DFT results

cementite (Fe₃C) by revPBE -> lattice parameter a 5.060 Å, b-axis lattice constant 6.760 Å, lattice parameter c 4.514 Å [observed: a = 5.085, b = 6.737, c = 4.514 Å (40 K, diffraction, on the paper's own axes)]
alpha-MnAs [P63/mmc] by vdW-DF-cx -> formation enthalpy -0.24 eV atom⁻¹ [observed: formation enthalpy -59 kJ/mol (single crystal, 298.15 K)]
orthorhombic CeRhAs [Pnma, #62] by r²SCAN, Reuss's bound, as under hydrostatic pressure -> K0 94 GPa [observed: bulk modulus 70 GPa (250 K, synchrotron powder XRD in a diamond anvil cell to 2.5 GPa)]
hexagonal LaBr₃ by optB88-vdW -> lattice parameter a 7.968 Å, lattice parameter c 4.532 Å [observed: a = 7.971, c = 4.522 Å]
skutterudite PrRu₄P₁₂ by PBE0 -> rigidity modulus μ of the isotropic aggregate 114 GPa, polycrystalline elastic modulus E 285 GPa, ν (polycrystalline) 0.246, elastic stiffness c11 332 GPa, elastic stiffness c12 114 GPa, elastic stiffness c13 114 GPa
SrMgSnSe4 [Fdd2] by RPBE -> V/N 31.5 Å^3/atom [observed: volume 28.47 Å³/atom (293 K, diffraction)]
trigonal Pb₅Ge₃O₁₁ [P3, #143] by BLYP -> lattice parameter a 10.641 Å, lattice parameter c 11.186 Å [observed: a = 10.229, c = 10.663 Å (298 K, diffraction)]
orthorhombic BaCoF₄ [Cmc2₁, #36] by HSE06 hybrid DFT -> calculated Eg 5.16 eV
monazite-type SrSeO₄ by PBE0 -> formation enthalpy -1.75 eV atom⁻¹ [observed: formation enthalpy -1152.7 kJ/mol (single crystal, 298.15 K, derived via ionic enthalpies, possible systematic error, solution calorimetry and solubility)]
K2B4O7 [P-1] by HSE06+D3 -> calculated Eg 6.74 eV
3R-CuInO₂ by PBE+D3 -> V/N 13.9 Å^3/atom [observed: volume 13.60 Å³/atom (diffraction)]
cubic ZnSc₂S₄ [Fd3̄m, #227], r2SCAN-optimized structure by G₀W₀@PBE -> calculated Eg 1.89 eV [observed: optical gap 2.1 eV (spinel, optical absorption)]
half-Heusler TiCoSn by DFT-LDA -> lattice parameter a 5.813 Å [observed: a = 5.997 Å (C1_b half-Heusler, 298 K)]
CaCl2-type CaBr₂ [Pnnm, #58] by MACE-MPA-0 (a learned potential that was trained on PBE), at its own relaxed structure and not DFT's (remark: in space group P4_2/mnm) -> formation enthalpy -2.04 eV atom⁻¹ [observed: formation enthalpy -682.8 kJ/mol]
Magnéli phase Ti₄O₇ by LAK -> V/N 10.8 Å^3/atom [observed: volume 10.59 Å³/atom (diffraction)]
half-Heusler TiCoSb by DFT-LDA -> rigidity modulus μ of the isotropic aggregate 85.3 GPa, polycrystalline elastic modulus E 219 GPa, ν (polycrystalline) 0.283, elastic stiffness c11 304 GPa, elastic stiffness c12 100 GPa, elastic stiffness c13 100 GPa [observed: Young's modulus 196 GPa (half-Heusler, polycrystal, PEM)]
spinel CuV₂S₄ by vdW-DF2 -> net spin moment 0.43 μB per atom
sphalerite (ZnS) by r²SCANh -> K0 80 GPa [observed: bulk modulus 77 GPa (zincblende, low-temperature limit)]
β-Ga₂O₃ [C2/m, #12] by BLYP -> lattice parameter a 12.594 Å, b-axis lattice constant 3.111 Å, lattice parameter c 5.929 Å, angle between the a and c axes 103.71 ° [observed: a = 4.982, c = 13.433 Å (298 K, on the paper's own axes)]
triclinic Pb₂V₂O₅(SeO₃)₂ [P1̄, #2] by r2SCAN meta-GGA -> cohesion energy 4.71 eV atom⁻¹
brucite Mg(OH)₂ [P3̄m1, #164] by r²SCAN0 -> V/N 7.9 Å^3/atom [observed: volume 8.15 Å³/atom (diffraction)]
YAP (YAlO₃) by PBE+D3 -> rigidity modulus μ of the isotropic aggregate 117 GPa, polycrystalline elastic modulus E 294 GPa, ν (polycrystalline) 0.252, elastic stiffness c11 302 GPa, elastic stiffness c12 130 GPa, elastic stiffness c13 126 GPa
A15 V3Si [Pm-3n] by SCAN -> V/N 12.7 Å^3/atom [observed: volume 13.24 Å³/atom (diffraction)]
tetragonal NdB₄ [P4/mbm, #127] by revPBE+D3 -> formation enthalpy -0.61 eV atom⁻¹ [observed: formation enthalpy -266 kJ/mol (give or take 0.016, at 298 K)]
marcasite-type OsP₂ by BLYP -> lattice parameter a 5.184 Å, b-axis lattice constant 6.016 Å, lattice parameter c 3.033 Å [observed: a = 5.084, b = 5.874, c = 2.904 Å (120 K, diffraction, on the paper's own axes)]
rock salt BaTe [Fm3̄m, #225] by revPBE+D3 -> lattice parameter a 6.959 Å [observed: a = 6.99 Å (rock-salt, 298 K)]
orthorhombic HgCl₂ [Pnma, #62], geometry optimized at the r²SCAN+rVV10 level by B3LYP (remark: it relaxed far from the starting structure) -> calculated Eg 4.38 eV [observed: band gap 4.4 eV]
6H-Ba₃ZnSb₂O₉ by r2SCAN meta-GGA -> formation enthalpy -2.32 eV atom⁻¹
Be2C [Fm-3m] by B3LYP -> formation enthalpy -0.37 eV atom⁻¹ [observed: formation enthalpy -27.96 kcal/mol (298.15 K)]
argyrodite-type Ag₇AsS₆ by optB88-vdW -> lattice parameter a 10.561 Å [observed: a = 10.475 Å (diffraction)]
B19 TiPt [Pmma, #51] by revTPSS -> spin moment of titanium 0.00 μB
LiSrAlF6 [P-31c] by HSE06 hybrid DFT -> rigidity modulus μ of the isotropic aggregate 31.6 GPa, polycrystalline elastic modulus E 81.2 GPa, ν (polycrystalline) 0.284, elastic stiffness c11 102 GPa, elastic stiffness c12 37.9 GPa, elastic stiffness c13 45.4 GPa [observed: Young's modulus 109 GPa (trigonal, 300 K)]